AuBe5-type ZrNi5
functional: rVV10
length of lattice vector a: 6.742 Å
experiment: a = 6.72 Å

yttrium iron garnet (Y3Fe5O12)
functional: PBE0
K_0: 165 GPa
experiment: bulk modulus = 163.97 GPa (garnet, cubic, 293 K, adiabatic, from single-crystal elastic constants, ultrasonic pulse)

Ca5(BO3)3F [Cm]
functional: PBE0
computed energy band gap: 6.73 eV

wurtzite MgTe [P6_3mc]
functional: BLYP
computed minimum direct band gap: 2.27 eV
experiment: band gap = 3.49 eV (β, wurtzite, direct)

chalcopyrite MgSiP2 [I-42d]
functional: r²SCAN-L
length of lattice vector a: 5.684 Å
c: 10.228 Å
experiment: a = 5.718 Å (chalcopyrite, 298 K)

MoI2 [Cmce]
functional: PBE+U
remark: it relaxed far from the starting structure
enthalpy of formation: -0.12 eV per atom
experiment: formation enthalpy = -105 kJ/mol, or -0.363 eV/atom

ScPd [Pm-3m]
functional: vdW-DF-cx
length of lattice vector a: 3.270 Å
experiment: a = 3.283 Å (CsCl type)

MnSn2 [I4/mcm]
functional: r²SCAN+D4
V/N: 20.7 Å³/atom
experiment: volume = 19.94 Å³/atom (157 K, diffraction)

B20 CoSi [P213]
functional: OFR2
V/N: 10.5 Å³/atom

PtHg2 [P4/mmm]
functional: rev-vdW-DF2
length of lattice vector a: 4.773 Å
c: 2.966 Å
experiment: a = 4.68, c = 2.91 Å

B2 FeAl
functional: revPBE
enthalpy of formation: -0.29 eV per atom
experiment: formation enthalpy = -0.26 eV/atom (thermochemical measurement)

ferruccite (NaBF4) [Cmcm]
functional: HSE06+D3
computed energy band gap: 10.49 eV

Tl4PbTe3 [I4/mcm]
functional: vdW-DF3-opt2
computed minimum direct band gap: 0.07 eV
experiment: band gap = 0.19 eV (tetragonal, single crystal, ellipsometry / UV-vis diffuse reflectance)

full-Heusler Ru2VSi
functional: rVV10
V spin moment: 0.79 Bohr magnetons

KAg2PS4 [I-42m]
functional: BLYP
V/N: 25.4 Å³/atom
experiment: volume = 22.56 Å³/atom (diffraction)

Li4GeS4 [Pnma]
functional: revPBE+D3
enthalpy of formation: -1.16 eV per atom